{"compound": "hexagonal GaBNAs", "space_group": "P-6m2, #187", "system": "fixed GaBNP cell", "method": "HSE03", "calculated band gap Eg [eV]": 0.29}
{"compound": "cubic MgEu", "space_group": "Pm-3m, #221", "system": "uniaxial strain ε = -1% along [001]", "method": "r²SCAN", "avg. Fermi velocity vF [10⁵ m/s]": 2.622, "largest local spin magnetic moment μ_spin [Bohr magnetons]": 6.562}
{"compound": "monoclinic SnGeSi4O12", "space_group": "C2, #5", "method": "GGA-PBEsol", "volume per atom [Å³ per atom]": 13.6}
{"compound": "tetragonal NaLiAsPN4", "space_group": "I-4, #82", "system": "uniaxial strain ε = -1.5% along [001]", "method": "LDA", "calculated band gap Eg [eV]": 3.91}
{"compound": "In2TeS", "space_group": "R-3m", "method": "GGA-PBEsol", "DOS at the Fermi level [states/eV per atom]": 0.496, "avg. Fermi velocity vF [10⁵ m/s]": 8.101}
{"compound": "orthorhombic Sn2ZnF6", "space_group": "Immm, #71", "method": "GGA-PBE", "electron effective mass [m0]": 0.57}
{"compound": "rhombohedral Rb2Mn3GeF12", "space_group": "R-3m, #166", "method": "PBE+U", "length of lattice vector a [Å]": 7.549, "unit cell dimension c [Å]": 19.14}
{"compound": "hcp Cd", "space_group": "P63/mmc", "method": "RPBE", "density of states within about 0.2 eV of the Fermi energy [states/eV per atom]": 0.311, "avg. Fermi velocity vF [10⁵ m/s]": 11.60, "directionally averaged bare plasma frequency [eV]": 7.928, "free-carrier plasma energy in the ab plane [eV]": 7.950, "c-axis unscreened plasma energy [eV]": 7.883, "direction-averaged ρλ [10⁻¹⁶ Ω m²]": 10.83}
{"compound": "hexagonal molybdenum diboride (MoB2)", "space_group": "P63/mmc, #194", "system": "ε_biax = +4.5% in the (11-20) plane", "method": "GGA-PBEsol", "density of states within about 0.2 eV of the Fermi energy [states/eV per atom]": 0.260, "strain energy per atom [meV atom⁻¹]": 77.99, "average in-plane stress (tensile positive) [GPa]": 27.88}
{"compound": "low cristobalite (silicon dioxide)", "system": "ε_biax = -1.5% in the (001) plane", "method": "PET-OMAD-S (machine-learned potential)", "volume per atom [Å³ per atom]": 14.3, "expt.": "unstrained SiO2 (P41212): volume = 14.40 Å³/atom (338 K, diffraction)"}
{"compound": "rhombohedral W4Re", "space_group": "R-3m, #166", "method": "PET-OMat-S (machine-learned potential)", "formation enthalpy [eV/atom]": 0.03}
{"compound": "Fe3Co2Pd7", "space_group": "P-4m2", "method": "GGA-PBEsol", "volume per atom [Å³ per atom]": 13.3}
{"compound": "hexagonal HgMg2S3", "space_group": "P63mc, #186", "method": "GGA-PBE", "harmonic mean of the directional hole effective masses [m0]": 0.508}
{"compound": "trigonal ScAl3O6", "space_group": "P-3m1, #164", "system": "ε_biax = -1% in the (0001) plane", "method": "GGA-PBEsol", "volume per atom [Å³ per atom]": 9.6}
{"compound": "A15 Cr3Pt", "system": "initial space group Pm-3n", "method": "GGA-PBEsol", "formation enthalpy [eV/atom]": -0.02}
{"compound": "cubic PbBi", "space_group": "Pm-3m, #221", "method": "PBE+D3", "remark": "doubtful", "total energy with respect to the Cmmm structure [meV atom⁻¹]": 25.79}